DFT results

Calculations on an isolated sheet of Hf<sub>3</sub>Se<sub>5</sub>Te (+1.6% uniaxial strain along a shortest lattice vector) with LDA yield an electron affinity of 5.18 eV.

With EAM (force field), we obtain for dhcp Cu (+0.5% uniaxial strain along [11-20]) an average volume per atom of 12.1 Å³ per atom. Experiment gives unstrained Cu (Fm-3m) a volume of 11.49 Å³/atom (180 K, diffraction).

With r²SCAN, we obtain for Zn2PdAl [F-43m] an average volume per atom of 14.2 Å³ per atom.

With PET-OMat-S (machine-learned potential), we obtain for FeCo2PtB4 [Pm] a bulk modulus K of 283 GPa.

With r²SCAN, we obtain for BaSrZr2O6 [P4/mmm] a calculated electronic band gap of 3.80 eV.

Calculations on AlInO3 [R-3c] (+2% biaxial strain in the (0001) plane) with GGA-PBE yield an E(ε) − E(0) of 11.14 meV atom⁻¹ and an average in-plane stress (tensile positive) of 8.737 GPa.

With PET-OMat-S (machine-learned potential), we obtain for the Ti-Ta-Ir-Co compound TiTa<sub>2</sub>IrCo<sub>8</sub> [Cm] a heat of formation of -0.29 eV/atom.

With GGA-PBEsol, we obtain for the yttrium tantalum niobium oxide Y<sub>2</sub>TaNbO<sub>8</sub> [C2] (+1.2% biaxial strain in the (010) plane) a hole eff. mass (directional harmonic avg.) of 1.775 m_e, an E(ε) − E(0) of 3.537 meV atom⁻¹ and an average in-plane stress (tensile positive) of 4.121 GPa.

With GGA-PBE, we obtain for the lithium copper zirconium antimonide LiCuZr<sub>4</sub>Sb<sub>6</sub> [I-42m] a calculated electronic band gap of 0.00 eV.

With LDA, we obtain for PtNi<sub>3</sub>GeSi<sub>3</sub> [Pm] (+2% biaxial strain in the (010) plane) an electronic density of states near the Fermi level (within about 0.2 eV) of 0.334 states/eV per atom.

With GGA-PBE, we obtain for the lead scandium tantalum oxide Pb<sub>2</sub>ScTaO<sub>6</sub> [P4/mmm] (at 4 GPa) (remark: doubtful) an average electron effective mass of 0.45 m_e.

With SevenNet-0 (machine-learned potential), we obtain for Sn<sub>3</sub>GeSi<sub>2</sub>N<sub>8</sub> [Pm] (remark: without LO-TO splitting) a highest phonon wavenumber at q = 0 (without LO–TO splitting) of 896 cm-1.

Calculations on the zirconium sulfide ZrS<sub>2</sub> [P-3m1] with LDA yield an elastic constant C<sub>33</sub> of 60.24 GPa, an elastic constant C<sub>44</sub> of 16.73 GPa and a polycrystalline Poisson's ratio ν (Hill average) of 0.216.

With PET-OMat-S (machine-learned potential), we obtain for an isolated sheet of Sn<sub>2</sub>S<sub>3</sub>Se (+3% biaxial strain in its plane) an E(ε) − E(0) of 16.88 meV atom⁻¹ and a mean in-plane 2D stress (positive = tensile) of 2.082 N/m.

Calculations on the yttrium iron oxide YFeO<sub>3</sub> [R-3c] with GGA-PBEsol yield a magnetic moment per atom of 0.54 μB/atom.

With GGA-PBE, we obtain for Mn<sub>3</sub>SeTe<sub>2</sub> [Imm2] (on the lattice of Zn3SeTe2) a magnetic moment per atom of 2.36 μB/atom.

Calculations on the manganese nickel fluoride MnNiF<sub>4</sub> [Cmmm] (+2% biaxial strain in the (001) plane, other dimensions held) with GGA-PBEsol (remark: doubtful) yield a hole eff. mass (directional harmonic avg.) of 2.993 m_e.

With optB88-vdW, we obtain for NbSn2Te6 [C2/m] (on the lattice of NbPt2Te6) an electronic density of states near the Fermi level (within about 0.2 eV) of 0.560 states/eV per atom.

Calculations on L12 TiPt<sub>3</sub> [Pm-3m] with GGA-PBEsol yield an electronic density of states near the Fermi level (within about 0.2 eV) of 0.424 states/eV per atom and an average Fermi velocity of 2.593 10⁵ m/s.

With MACE-MPA-0 (machine-learned potential), we obtain for the Fe-Co-Pd compound Fe<sub>5</sub>Co<sub>2</sub>Pd<sub>3</sub> [P4/mmm] a polycrystalline shear modulus in the Voigt-Reuss-Hill approximation of 62.58 GPa, a Hill-averaged Young's modulus of 166.4 GPa, an elastic constant C<sub>11</sub> of 245.7 GPa, an elastic constant C<sub>12</sub> of 80.59 GPa, an elastic constant C<sub>13</sub> of 153.8 GPa and an elastic constant C<sub>33</sub> of 206.1 GPa.

With GGA-PBEsol, we obtain for CdHgZn6S8 [P3m1] a calculated minimum direct band gap of 0.824 eV.

With vdW-DF-cx, we obtain for AlB<sub>7</sub>N<sub>6</sub>P<sub>2</sub> [Cm] (at 3 GPa) a calculated minimum direct band gap of 0.795 eV.

With PET-MAD-S 1.6 (machine-learned potential), we obtain for the titanium hafnium molybdenum silicide TiHfMoSi<sub>6</sub> [P2] an average volume per atom of 14.3 Å³ per atom.

With PBE+D3(BJ), we obtain for Cs<sub>2</sub>AgBiIBr<sub>5</sub> [I4mm] an average electron effective mass of 0.27 m_e.

With WC, we obtain for the Ti-Mo-Co compound Ti<sub>2</sub>MoCo [P4/mmm] (remark: doubtful) a magnetic moment per atom of 0.05 μB/atom.

Calculations on GeHf<sub>3</sub>O<sub>8</sub> [Immm] with PET-OMAD-S+D3(BJ) (machine-learned potential) yield an average volume per atom of 11.5 Å³ per atom.

Calculations on orthorhombic WTe<sub>2</sub> with r2SCAN+D3(BJ) yield an electronic density of states near the Fermi level (within about 0.4 eV) of 0.220 states/eV per atom.

With GGA-PBE, we obtain for CsCl-type AgLi [Pm-3m] an elastic constant C<sub>44</sub> of 29.87 GPa and a polycrystalline Poisson's ratio ν (Hill average) of 0.348.

Calculations on Hg<sub>2</sub>NiOF<sub>4</sub> [Cmc2<sub>1</sub>] with PBE+U yield a magnetic moment per atom of 0.25 μB/atom.

Calculations on Ru [Im-3m] with GGA-PBEsol (remark: doubtful: the cell is unstable against strain in DFT) yield an elastic constant C<sub>11</sub> of 62.09 GPa, an elastic constant C<sub>12</sub> of 442.9 GPa and an elastic constant C<sub>44</sub> of 194.5 GPa.

Calculations on MgSnN2 [P3m1] with RPBE yield an average volume per atom of 15.2 Å³ per atom.

Calculations on Ba<sub>2</sub>CoSe<sub>2</sub>O<sub>6</sub>Cl<sub>2</sub> [Pnnm] (-1.5% uniaxial strain along [010], other dimensions held) with MACE-MPA-0 (machine-learned potential) yield an E(ε) − E(0) of 0.871 meV atom⁻¹ and an axial stress under uniaxial loading (tensile positive) of -0.990 GPa.